{"formula": "Ag₄Au₃Pt₂", "sg": "P1̄", "xc": "r2SCAN meta-GGA", "absorption of a small sphere in water (400 to 700 nm) [μm²/μm³]": 22, "absorption of a small sphere in water (700 to 1350 nm) [μm²/μm³]": 5.1}
{"formula": "PSSe₂Y₄", "sg": "P2/m", "xc": "r2SCAN meta-GGA", "nearest neighbours (Y–P) [Å]": 2.73, "nearest neighbours (Y–S) [Å]": 2.77, "nearest neighbours (Y–Se) [Å]": 2.92}
{"formula": "Ba2FeF6", "sg": "Cmce", "xc": "r2SCAN+U", "electron density of states mass [m_e]": 17, "effective density of conduction states at 300 K [per cm³]": 1.7e+21, "distance to the next conduction band of its spin [eV]": 0.00, "distance to the conduction bottom of the other spin [eV]": 0.09, "hole density of states mass [m_e]": 26, "effective density of valence states at 300 K [per cm³]": 3.3e+21}
{"formula": "AlNi₉Ti₂", "sg": "P4/mmm", "xc": "r2SCAN meta-GGA", "volume [Å³ per atom]": 11}
{"formula": "Nb3WFe8", "sg": "P3m1", "xc": "r2SCAN meta-GGA", "site moments (W) [μB]": 0.26}
{"formula": "As₃AuCa₂Cu₄", "sg": "P4̄m2", "xc": "r2SCAN meta-GGA", "electrons per atom (filled shells, Cu 3d)": 9.8, "band centre from the Fermi level (filled shells, Cu 3d) [eV]": -3.18, "electrons per atom (filled shells, Au 5d)": 9.7, "band centre from the Fermi level (filled shells, Au 5d) [eV]": -4.99, "electrons per atom (filled shells, As 4s)": 1.7, "band centre from the Fermi level (filled shells, As 4s) [eV]": -11.54}
{"formula": "CaPY₂", "sg": "R3̄m", "xc": "r2SCAN+rVV10", "absorption of a small sphere in water (400 to 700 nm) [μm²/μm³]": 27, "absorption of a small sphere in water (700 to 1350 nm) [μm²/μm³]": 11}
{"formula": "Se₃Zr₂", "sg": "P3̄1c", "xc": "HSE06 hybrid DFT", "theoretical band gap [eV]": 0.0}
{"formula": "Er₂InPd₂", "sg": "P4/mbm", "xc": "r2SCAN meta-GGA", "electrons per atom (filled shells, In 5p)": 2.3, "band centre from the Fermi level (filled shells, In 5p) [eV]": -2.29}
{"formula": "Na2CaMnF6", "sg": "R3", "xc": "r2SCAN+U shifted to the HSE06 gap", "onset of direct absorption at 1 per μm [eV]": 7.05, "theoretical onset above band gap [eV]": 1.83, "onset of direct absorption at 10 per μm [eV]": 8.53, "direct absorption at 589 nm [per μm]": 0.00, "efficiency of an ideal solar cell 0.5 μm thick by direct absorption [%]": 0.0}
{"formula": "F₈FeSb₂", "sg": "P1̄", "xc": "r2SCAN+U+rVV10 shifted to the HSE06 gap", "refractive index at long wavelengths": 1.70, "electronic permittivity": 2.90, "refractive index at 589 nm": 1.73, "birefringence at long wavelengths": 0.079, "birefringence at 589 nm": 0.086, "Abbe number": 32}
{"formula": "H₆RuU", "sg": "R3̄m", "xc": "r2SCAN meta-GGA", "magnetic moment [μB per atom]": 0.2}
{"formula": "natisite-type lithium vanadyl silicate", "xc": "r2SCAN+U", "Neel temperature [K]": 1.9, "mean field temperature [K]": 3.1, "Curie Weiss temperature [K]": -2.4, "magnon bandwidth [meV]": 1.7, "fastest magnon speed [km/s]": 1.2, "measured": "Néel temperature 2.8 K (roughly, by heat capacity, on a polycrystal), Curie-Weiss temperature -8.2 K (give or take 1, from the magnetic susceptibility)"}
{"formula": "Y2CoInC", "sg": "P4/mmm", "xc": "r2SCAN meta-GGA", "magnetic moment [μB per atom]": 0.0}
{"formula": "BaGe₄Ru₄", "sg": "I4/m", "xc": "r2SCAN meta-GGA", "electrons per atom (filled shells, Ge 4p)": 2.8, "band centre from the Fermi level (filled shells, Ge 4p) [eV]": -3.70}
{"formula": "V4AlSiC2", "sg": "P-6m2", "xc": "r2SCAN meta-GGA", "shear modulus [GPa]": 134, "Young's modulus [GPa]": 328, "Poisson ratio": 0.22, "density [g/cm³]": 5.10, "hydrostatic bulk modulus [GPa]": 198, "universal anisotropy index": 0.32}
{"formula": "C₅H₁₃ClN₂O₂", "sg": "P2₁", "xc": "r2SCAN+rVV10", "electrons per atom (filled shells, N 2p)": 3.9, "band centre from the valence band top (filled shells, N 2p) [eV]": -6.92, "electrons per atom (filled shells, Cl 3p)": 5.7, "band centre from the valence band top (filled shells, Cl 3p) [eV]": -0.39}
{"formula": "Li₆NpO₆", "sg": "R3̄m", "xc": "r2SCAN meta-GGA", "volume [Å³ per atom]": 11}
{"formula": "CaPdPt₂Si₂", "sg": "P3̄m1", "xc": "r2SCAN meta-GGA", "states at the Fermi level [per eV per atom]": 0.34}
{"formula": "Ca₂Ni₃P₄Pt", "sg": "P4̄m2", "xc": "r2SCAN meta-GGA", "mean Bader charge (Ca) [e]": 1.40, "mean Bader charge (Ni) [e]": 0.00, "mean Bader charge (Pt) [e]": -0.64, "mean Bader charge (P) [e]": -0.54}
{"formula": "HgIInSe", "sg": "P3m1", "xc": "r2SCAN+rVV10", "formation energy [eV per atom]": -0.5}
{"formula": "NiO₆PuRa₂", "sg": "Fm3̄m", "xc": "r2SCAN+U", "magnetic moment [μB per atom]": 0.4}
{"formula": "Zr4Fe", "sg": "I4/m", "xc": "r2SCAN meta-GGA", "resistivity times mean free path along worst axis [×10⁻¹⁶ Ω m²]": 16.0}
{"formula": "Y3RhIr2Zn3", "sg": "P-62m", "xc": "r2SCAN meta-GGA", "interband ε2 (3 eV)": 14, "interband ε2 (5 eV)": 6.7}
{"formula": "AsLiNa₂S₄", "sg": "I4̄2m", "xc": "r2SCAN shifted to the HSE06 gap", "refractive index at long wavelengths": 2.17, "electronic permittivity": 4.71, "refractive index at 589 nm": 2.26, "birefringence at long wavelengths": 0.077, "birefringence at 589 nm": 0.095, "onset of direct absorption at 1 per μm [eV]": 3.51}
{"formula": "KGdGe2O6", "sg": "C2/c", "xc": "r2SCAN meta-GGA", "hole mass (at 10° from a) [m_e]": 3.4, "hole mass (along b) [m_e]": 4.1, "hole mass (at 10° from the normal to the ab plane) [m_e]": 20}
{"formula": "BaCuSi₂Zn", "sg": "I4̄m2", "xc": "r2SCAN meta-GGA", "shear modulus [GPa]": 50.9, "Young's modulus [GPa]": 124, "Poisson ratio": 0.22, "density [g/cm³]": 5.48, "hydrostatic bulk modulus [GPa]": 74.6, "universal anisotropy index": 0.40}
{"formula": "Co₄Si₄Sr₃", "sg": "I4̄3m", "xc": "r2SCAN meta-GGA", "mean Bader basin volume (Sr) [Å³]": 17.5, "mean Bader basin volume (Co) [Å³]": 15.2, "mean Bader basin volume (Si) [Å³]": 21.0}
{"formula": "Cu₃Te₁₂Y₇", "sg": "P1", "xc": "r2SCAN + SOC", "valence spin splitting [meV]": 0.00, "valence spin splitting coefficient α [eV Å]": 0.14, "conduction spin splitting [meV]": 0.00}
{"formula": "Ge₃N₄ (germanium nitride)", "sg": "I4̄3d", "xc": "r2SCAN meta-GGA", "electron effective mass [electron masses]": 0.23}
{"formula": "C14H9BrO3S", "sg": "P21", "xc": "r2SCAN+rVV10", "hole mass (at 2° from a) [m_e]": 5.9, "hole mass (at 2° from the normal to the ab plane) [m_e]": 31, "hole mass (along b) [m_e]": 40}
{"formula": "Ba₂BiNbO₆", "sg": "C2/m", "xc": "r2SCAN shifted to the HSE06 gap", "refractive index at 589 nm (along b)": 2.35, "refractive index at 589 nm (at 6° from a)": 2.35, "refractive index at 589 nm (nearly perpendicular to the ab plane)": 2.36}